Simulation summary

At the r2SCAN level, K2EuF6 (Immm) (remark: may be too low, without LO-TO splitting) shows an ω_max of 409 1/cm.
According to r²SCAN+U, Sr4MnPdO8 (Cmmm) (remark: has imaginary modes; may be too low, without LO-TO splitting) has an ω_max of 771 1/cm.
At the r²SCAN+rVV10 level, Rb3Fe2S4 (Pnma) shows an ω_max of 378 1/cm, a phonon band center of 165 1/cm, a θD (from mean phonon frequency) of 316 K, a largest phonon band gap of 51 1/cm, a zero-point vibrational energy of 30.7 meV/atom and a heat capacity per unit mass at constant volume and 298 K of 0.422 J/(g K).
At the r2SCAN level, Cu2TiS3 (C2/m) shows an ω_max of 408 1/cm, a zone-center wavenumber νLO of the highest longitudinal mode of 404 1/cm, a phonon band center of 215 1/cm, a θD (from mean phonon frequency) of 413 K, a largest phonon band gap of 0 1/cm and a zero-point vibrational energy of 40.0 meV/atom.
At the r²SCAN+rVV10 level, I-phase Cu2MoS4 shows an ω_max of 469 1/cm, a zone-center wavenumber νLO of the highest longitudinal mode of 469 1/cm, a phonon band center of 232 1/cm, a θD (from mean phonon frequency) of 444 K, a largest phonon band gap of 139 1/cm and a zero-point vibrational energy of 43.1 meV/atom.
At the r²SCAN+U level, NiCo(TeO3)2 (C2) shows an ω_max of 762 1/cm, a zone-center wavenumber νLO of the highest longitudinal mode of 761 1/cm, a phonon band center of 332 1/cm, a θD (from mean phonon frequency) of 636 K, a largest phonon band gap of 51 1/cm and a zero-point vibrational energy of 61.7 meV/atom.
According to r2SCAN, ZnGeF6 (P-31c) has an ω_max of 690 1/cm, a phonon band center of 318 1/cm, a θD (from mean phonon frequency) of 609 K, a largest phonon band gap of 49 1/cm, a zero-point vibrational energy of 59.1 meV/atom and a heat capacity per unit mass at constant volume and 298 K of 0.637 J/(g K).
At the r2SCAN level, EuSnSbO6 (P312) shows an ω_max of 679 1/cm, a zone-center wavenumber νLO of the highest longitudinal mode of 678 1/cm, a phonon band center of 361 1/cm, a θD (from mean phonon frequency) of 692 K, a largest phonon band gap of 57 1/cm and a zero-point vibrational energy of 67.1 meV/atom.
At the r2SCAN level, RbGdW2O8 (C2/c) shows an ω_max of 946 1/cm, a zone-center wavenumber νLO of the highest longitudinal mode of 940 1/cm, a phonon band center of 361 1/cm, a θD (from mean phonon frequency) of 692 K, a largest phonon band gap of 60 1/cm and a zero-point vibrational energy of 67.1 meV/atom.
At the r2SCAN level, Ag3Cu2F7 (I4/mmm) (remark: has imaginary modes; may be too low, without LO-TO splitting) shows an ω_max of 519 1/cm.
According to r²SCAN+U, Mg14ZnNiO16 (P4/mmm) has an ω_max of 688 1/cm, a zone-center wavenumber νLO of the highest longitudinal mode of 685 1/cm, a phonon band center of 388 1/cm, a θD (from mean phonon frequency) of 745 K, a largest phonon band gap of 0 1/cm and a zero-point vibrational energy of 72.2 meV/atom.
According to r²SCAN+rVV10, SnSeS (C2/m) has an ω_max of 325 1/cm, a zone-center wavenumber νLO of the highest longitudinal mode of 324 1/cm, a phonon band center of 173 1/cm, a θD (from mean phonon frequency) of 332 K, a largest phonon band gap of 0 1/cm and a zero-point vibrational energy of 32.2 meV/atom.
According to r²SCAN+rVV10, BiGa2Se4 (P4/nnc) has an ω_max of 296 1/cm, a phonon band center of 144 1/cm, a θD (from mean phonon frequency) of 276 K, a largest phonon band gap of 9 1/cm, a zero-point vibrational energy of 26.8 meV/atom and a heat capacity per unit mass at constant volume and 298 K of 0.250 J/(g K).
At the r2SCAN level, MgTeO4 (P21/c) shows an ω_max of 830 1/cm, a zone-center wavenumber νLO of the highest longitudinal mode of 830 1/cm, a phonon band center of 415 1/cm, a θD (from mean phonon frequency) of 796 K, a largest phonon band gap of 0 1/cm and a zero-point vibrational energy of 77.2 meV/atom.
According to r²SCAN+U+rVV10, V(BF4)2 (C2/m) has an ω_max of 1335 1/cm, a zone-center wavenumber νLO of the highest longitudinal mode of 1333 1/cm, a phonon band center of 457 1/cm, a θD (from mean phonon frequency) of 876 K, a largest phonon band gap of 171 1/cm and a zero-point vibrational energy of 84.9 meV/atom.
At the r2SCAN level, K2PaF7 (C2/c) shows an ω_max of 545 1/cm, a phonon band center of 227 1/cm, a θD (from mean phonon frequency) of 436 K, a largest phonon band gap of 19 1/cm, a zero-point vibrational energy of 42.2 meV/atom and a heat capacity per unit mass at constant volume and 298 K of 0.500 J/(g K).
Experiment gives BaSi2 (Pnma) a Debye temperature of 260 K. At the r2SCAN level, orthorhombic BaSi2 shows an ω_max of 507 1/cm, a phonon band center of 191 1/cm, a θD (from mean phonon frequency) of 367 K, a largest phonon band gap of 122 1/cm, a zero-point vibrational energy of 35.6 meV/atom and a heat capacity per unit mass at constant volume and 298 K of 0.351 J/(g K).
At the r2SCAN level, Li2UO4 (Pnma) shows an ω_max of 818 1/cm, a zone-center wavenumber νLO of the highest longitudinal mode of 818 1/cm, a phonon band center of 344 1/cm, a θD (from mean phonon frequency) of 659 K, a largest phonon band gap of 0 1/cm and a zero-point vibrational energy of 63.9 meV/atom.
According to r2SCAN, BaSrCuO3 (C2/m) has an ω_max of 544 1/cm, a zone-center wavenumber νLO of the highest longitudinal mode of 543 1/cm, a phonon band center of 245 1/cm, a θD (from mean phonon frequency) of 471 K, a largest phonon band gap of 0 1/cm and a zero-point vibrational energy of 45.7 meV/atom.
At the r2SCAN level, HgZnS2 (Pmc21) shows an ω_max of 332 1/cm, a zone-center wavenumber νLO of the highest longitudinal mode of 332 1/cm, a phonon band center of 178 1/cm, a θD (from mean phonon frequency) of 341 K, a largest phonon band gap of 47 1/cm and a zero-point vibrational energy of 33.0 meV/atom.
According to r²SCAN+rVV10, C4H8Cl2CoO2 (C2/c) has an ω_max of 3129 1/cm, a phonon band center of 1104 1/cm, a θD (from mean phonon frequency) of 2118 K, a largest phonon band gap of 1514 1/cm, a zero-point vibrational energy of 205.3 meV/atom and a heat capacity per unit mass at constant volume and 298 K of 0.800 J/(g K).
According to r²SCAN+rVV10, Zn2AuGaTe4 (I-42m) has an ω_max of 220 1/cm, a zone-center wavenumber νLO of the highest longitudinal mode of 220 1/cm, a phonon band center of 121 1/cm, a θD (from mean phonon frequency) of 233 K, a largest phonon band gap of 18 1/cm and a zero-point vibrational energy of 22.6 meV/atom.
According to r2SCAN, Lu2O2S (P-3m1) has an ω_max of 561 1/cm, a zone-center wavenumber νLO of the highest longitudinal mode of 558 1/cm, a phonon band center of 279 1/cm, a θD (from mean phonon frequency) of 534 K, a largest phonon band gap of 0 1/cm and a zero-point vibrational energy of 51.8 meV/atom.
At the r²SCAN+rVV10 level, TaSb3S8 (R-3m) shows an ω_max of 357 1/cm, a phonon band center of 185 1/cm, a θD (from mean phonon frequency) of 355 K, a largest phonon band gap of 23 1/cm, a zero-point vibrational energy of 34.4 meV/atom and a heat capacity per unit mass at constant volume and 298 K of 0.345 J/(g K).
Experiment gives SnO2 (P42/mnm) a Debye temperature of 570 K. At the r2SCAN level, SnO2 (Pbcn) shows an ω_max of 758 1/cm, a phonon band center of 386 1/cm, a θD (from mean phonon frequency) of 740 K, a largest phonon band gap of 45 1/cm, a zero-point vibrational energy of 71.7 meV/atom and a heat capacity per unit mass at constant volume and 298 K of 0.366 J/(g K).
According to r2SCAN, CaV2O6 (C2/m) has an ω_max of 984 1/cm, a zone-center wavenumber νLO of the highest longitudinal mode of 984 1/cm, a phonon band center of 399 1/cm, a θD (from mean phonon frequency) of 765 K, a largest phonon band gap of 0 1/cm and a zero-point vibrational energy of 74.1 meV/atom.
According to r²SCAN+rVV10, BaAg2SnSe2S2 (C2) has an ω_max of 361 1/cm, a zone-center wavenumber νLO of the highest longitudinal mode of 361 1/cm, a phonon band center of 135 1/cm, a θD (from mean phonon frequency) of 259 K, a largest phonon band gap of 67 1/cm and a zero-point vibrational energy of 25.1 meV/atom.
At the r2SCAN level, CuFeCr4Se4S4 (F-43m) (remark: may be too low, without LO-TO splitting) shows an ω_max of 354 1/cm.
In the lab, Ru7B3 (P63mc) shows a Debye temperature of 470.2 K (polycrystal, calorimetric, T^3 term of low-temperature specific heat). At the r2SCAN level, Ru7B3 (P63mc) shows an ω_max of 650 1/cm, a phonon band center of 273 1/cm, a θD (from mean phonon frequency) of 523 K, a largest phonon band gap of 157 1/cm, a zero-point vibrational energy of 50.7 meV/atom and a heat capacity per unit mass at constant volume and 298 K of 0.284 J/(g K).
According to r²SCAN+rVV10, MnTh6Cl15 (Im-3m) (remark: has imaginary modes; may be too low, without LO-TO splitting) has an ω_max of 257 1/cm.
At the r2SCAN level, TbCuB5O10 (Ibam) shows an ω_max of 1538 1/cm, a zone-center wavenumber νLO of the highest longitudinal mode of 1523 1/cm, a phonon band center of 604 1/cm, a θD (from mean phonon frequency) of 1159 K, a largest phonon band gap of 121 1/cm and a zero-point vibrational energy of 112.4 meV/atom.
At the r2SCAN level, Ti3GeO8 (C222) shows an ω_max of 851 1/cm, a zone-center wavenumber νLO of the highest longitudinal mode of 851 1/cm, a phonon band center of 405 1/cm, a θD (from mean phonon frequency) of 777 K, a largest phonon band gap of 0 1/cm and a zero-point vibrational energy of 75.3 meV/atom.